DFT results

BaF4Zn (space group Cmcm, No. 63) / r²SCAN+rVV10 / shear modulus 27.8 GPa / Young's modulus 73.9 GPa
alpha-B3BiO6 / r²SCAN+D4 / volume 11 Å³/atom [expt.: volume = 11.13 Å³/atom (diffraction)]